First-principles data

ordered CdS0.4Se0.6 (C2/m, no. 12) by r2SCAN meta-GGA → smallest first-neighbour distance of sulfur 2.721 Å, d_max from S to its first coordination shell 2.808 Å
potassium iron fluoride KFe3F10 (Pma2, no. 28) by PBE+U → net magnetic moment μ 0.00 μB/atom
barium tin titanium oxide Ba2SnTiO6 (Amm2, no. 38) by DFT (PBEsol) → formation energy per atom -2.80 eV/atom
ordered Cd0.625Zn0.375Te (Cm, no. 8) by PET-MAD-S 1.6 (machine-learned potential) (remark: without LO-TO splitting) → maximum zone-center phonon frequency (no LO-TO splitting) 183 cm-1
Hg2AsBr (P3m1, no. 156), using the Hg2AsCl cell parameters by DFT (PBEsol) → ⟨dNN⟩ 2.697 Å, average distance from the Br site to the atoms in its nearest-neighbour shell 2.664 Å
InOBr (Pmmn, no. 59), +4.5% uniaxial deformation along [010] by GW (G₀W₀@PBE) → theoretical VBM–CBM gap 3.39 eV
TiHfCN (R-3m, no. 166), +1% uniaxial deformation along [11-20] by DFT (PBEsol) → theoretical VBM–CBM gap 0.00 eV
ordered W0.5Mo0.5Ge0.75Si1.25 (Pm, no. 6), uniaxial strain ∥ [010]: +3%, transverse dimensions constant by MACE-MPA-0 (machine-learned potential) → strain energy 18.28 meV per atom, uniaxial stress (tension positive) 13.14 GPa
cubic La2O3, under biaxial strain of +2.4% in the (111) plane, other dimensions fixed by HSE06@PBE → theoretical VBM–CBM gap 5.12 eV; vs expt.: La2O3 (C-form, Ia-3): optical gap = 5.6 eV (film, onset of strong absorption, UV absorption edge)
hafnium zirconium titanium nitride HfZrTiN3 (Imm2, no. 44), -1.5% uniaxial deformation along [100] by DFT (PBEsol) → a 3.088 Å, unit-cell parameter b 4.450 Å, lattice parameter c 9.455 Å, crystallographic density Dx 9.191 g/cc, ⟨dNN⟩ 2.177 Å, smallest first-neighbour distance of nitrogen 2.162 Å
LaAgOS (P3m1), +0.8% biaxial strain in the (0001) plane by PET-OMat-S (machine-learned potential) → atomic volume 22.6 Å^3/atom; vs expt.: unstrained LaAgOS (P4/nmm): volume = 18.53 Å³/atom (diffraction)
sodium copper phosphide Na2CuP (Cmcm, no. 63), uniaxial strain ∥ [100]: +2.4%, transverse dimensions constant by DFT (PBEsol) → direction-averaged hole mass mh (harmonic mean) 0.576 mₑ, strain energy 2.384 meV per atom, uniaxial stress (tension positive) 1.692 GPa
MoSTe (P3m1, no. 156), -1% biaxial strain parallel to (0001) by PBE+D3(BJ) → atomic volume 20.1 Å^3/atom
Sn5Ge3C2 (Cm) by PET-MAD-S 1.6 (machine-learned potential) → atomic volume 22.7 Å^3/atom
Ga7P4Sb3 (Cm, no. 8), ordered, space group Cm, 48% unlike pairs by DFT (PBEsol) (remark: doubtful: it includes the strain energy of another functional's geometry) → energy difference ΔE with respect to the Cm arrangement having 52% dissimilar-atom pairs -2.409 meV per atom
V6PN2 (P-31m, no. 162), ordered, space group P-31m, 67% unlike pairs by DFT-LDA → crystallographic density Dx 5.934 g/cc, ⟨dNN⟩ 1.990 Å